Calculated properties

* CsCl-type AlNi, under biaxial strain of +0.8% in the (111) plane: DFT-LDA volume 11.5 Å3/atom [experiment: unstrained AlNi (Pm-3m): volume 11.96 Å³/atom (diffraction)]
* monoclinic Sn₄Ni₃ [C2/m, #12], 1.5 GPa: DFT (PBE) a 12.25 Å, length of lattice vector b 4.079 Å, cell length c 5.250 Å, mass per unit volume 8.541 g/cm3, average nearest-neighbor distance ⟨d_NN⟩ 2.600 Å, shortest bond length from Ni to its first coordination sphere 2.544 Å [experiment: Sn4Ni3 (C2/m): a = 12.214, b = 4.06, c = 5.219 Å (diffraction, on the paper's own axes); Sn4Ni3 (C2/m) at ambient pressure: density 8.65 g/cm³ (298 K)]
* CrB-type AlHf [Cmcm, #63], 20 GPa: r2SCAN meta-GGA volume 16.5 Å3/atom
* ScInN2 [P4/mmm], +1% uniaxial strain along [110], other dimensions held: DFT-LDA (remark: without LO-TO splitting) highest phonon wavenumber at q = 0 (without LO–TO splitting) 525 1/cm
* orthorhombic ordered Zr₀.₅Ti₀.₅Si [Cmmm, #65]: r2SCAN+rVV10 DOS within ~0.2 eV of E_F 0.517 states/eV per atom
* monoclinic ordered MoS₀.₇₅Se₀.₅Te₀.₇₅ [Pm, #6], under biaxial strain of +1% in the (001) plane: PBE+D3(BJ) (remark: doubtful) conduction-band effective mass 0.58 mₑ
* monoclinic Al₆IrTiMo [P2, #3], 7.5 GPa: DFT-LDA volume 14.0 Å3/atom
* orthorhombic AgK₂F₄ [Cmmm, #65]: r2SCAN meta-GGA (remark: doubtful: the average over energy may be far from the value at the Fermi level itself, and can even change the other way) DOS within ~0.2 eV of E_F 0.671 states/eV per atom
* NiCu3 [Pmmm]: DFT-LDA (remark: doubtful) DOS within ~0.2 eV of E_F 0.496 states/eV per atom
* tetragonal SiO₂ [I4₁/amd, #141]: SevenNet-0 (machine-learned potential) volume 8.7 Å3/atom [experiment: SiO2 (P3121): volume 12.56 Å³/atom (diffraction)]
* PbHgTe2 [R3m], +2.4% biaxial strain in the (0001) plane: DFT-LDA m_h* (harmonic average over directions) 0.433 mₑ
* CdSiCS [P3m1], -0.5% uniaxial strain along [0001]: SevenNet-0 (machine-learned potential) minimum optical phonon frequency ω_min at the Γ point (imaginary modes negative) 96.28 1/cm
* antiperovskite Ca₃SbN, -2% strain applied along the [110] axis: HSE06@PBE calculated lowest direct bandgap 1.224 eV
* orthorhombic YLaTe₆ [Amm2, #38], under biaxial strain of -1% in the (001) plane: PBE+D3(BJ) distance from tellurium to the furthest atom in its first coordination sphere 3.374 Å, strain perpendicular to the (001) plane 0.543 %
* monoclinic ordered ZnGe₀.₅Si₀.₅N₂ [Pc, #7]: DFT (PBE) volume 11.1 Å3/atom
* ZnGeN2 [R3m]: DFT (PBEsol) incompressibility 163 GPa
* CdHgPCl [Pmm2], -1.2% biaxial strain in the (010) plane: DFT (PBE) calculated lowest direct bandgap 1.121 eV
* rhombohedral As₂FeGaO₆ [R3, #146]: revPBE largest local spin magnetic moment μ_spin 3.948 μB
* monoclinic SrC₂N₂Se₂ [C2/c, #15], -1.2% strain applied along the [001] axis: PET-MAD-S 1.6 (machine-learned potential) energy relative to the unstrained structure 0.347 meV atom⁻¹, uniaxial stress (tension positive) -0.433 GPa
* monoclinic In₃BAl₂N₆ [Cm, #8]: DFT (PBE) conduction-band effective mass 0.16 mₑ
* VMnZn6 [P4/mmm], -1.6% biaxial strain in the (001) plane: MACE-MPA-0 (machine-learned potential) volume 14.0 Å3/atom
* fluorite-type CuAl₂, under biaxial strain of -0.5% in the (111) plane: DFT-LDA calculated band-gap energy 0.00 eV [experiment: unstrained CuAl2 (CuAl2 type, I4/mcm): band gap 0 eV (a metal, no gap)]
* tetragonal ordered Ga₀.₆Al₀.₄P [I4̄m2, #119], lattice fixed to that of Ga₃Al₂As₅: DFT (PBE) (remark: doubtful) static dielectric constant κ 14.1
* monoclinic ordered In₀.₅Al₀.₂₅Ga₀.₂₅N [Cm, #8], under biaxial strain of +1% in the (100) plane: MS2 conduction-band effective mass 0.11 mₑ